compound, space group, case, method, remark, result, experimental value
sulphur (S), P42/mnm, at 4 GPa, rev-vdW-DF2, doubtful, DOS near EF (about ±0.2 eV) 0.515 states/eV per atom; average vF 5.782 10⁵ m/s, -
Sc2In, I4/mmm, -, MACE-MPA-0 (machine-learned potential), -, volume 23.8 Å³/atom, -
C16H6S6, C2/c, at 0.5 GPa, rVV10, -, direction-averaged hole mass mh (harmonic mean) 1.181 m_e, -
Sb2AsTe, C2/m, -, PET-MAD-S 1.6 (machine-learned potential), doubtful, bulk modulus B 60 GPa, -
MnFe5PtCo, Amm2, -, MACE-MPA-0 (machine-learned potential), -, lowest zone-centre optic mode frequency (negative when imaginary) 101.1 cm⁻¹, -
Na2ReF6, P-3m1, -, SevenNet-0+D3(BJ) (machine-learned potential), doubtful: the cell is unstable against strain in DFT, elastic modulus C44 1.37 GPa; ν_VRH 0.433, -
La4YZr3Bi2Sb2, C2, -, DFT (r2SCAN), -, average Y-site bond length (8 nearest neighbors) 3.192 angstrom, -
Pd4Cd3Al, I4/mmm, -, r²SCAN+SOC, -, DOS near EF (about ±0.2 eV) 0.359 states/eV per atom, -
SiBi4Te7, P-3m1, at 2 GPa, GFN1-xTB (tight binding), -, volume 27.7 Å³/atom, -
Ag2SnSe3, Cmc21, -4.5% biaxial strain in the (001) plane, HLE17, -, calculated VBM–CBM gap 0.27 eV, "unstrained Ag2SnSe3 (phase not stated): band gap = 0.81 eV (293 K, photoelectric measurements)"
Nb3Pd4Si4, Immm, -, DFT (r2SCAN), -, ΘD (elastic) 394.3 K, -
Pb4GeSe2Te3, I4mm, -, r²SCAN+rVV10, -, electron effective mass 0.73 m_e, -
ilmenite-type MgGeO3, R-3, +1% uniaxial strain along [0001], WC, -, calculated minimum direct band gap 4.206 eV, "unstrained MgGeO3 (Pbca): optical gap = 5.68 eV (polycrystal, 295 K, diffuse reflectance)"
Al3Ni4, I4/mmm, -, BEEF-vdW, -, E_form -0.42 eV atom⁻¹, -
PtAl, P63/mmc, -, LAK, -, volume 16.9 Å³/atom, -
AlGaO3, C2/c, "+1.6% biaxial strain in the (001) plane, other dimensions held", DFT-PBEsol, -, direction-averaged hole mass mh (harmonic mean) 2.037 m_e; E_strain 6.283 meV/atom; half-trace of the in-plane stress tensor (compression negative) 6.645 GPa, -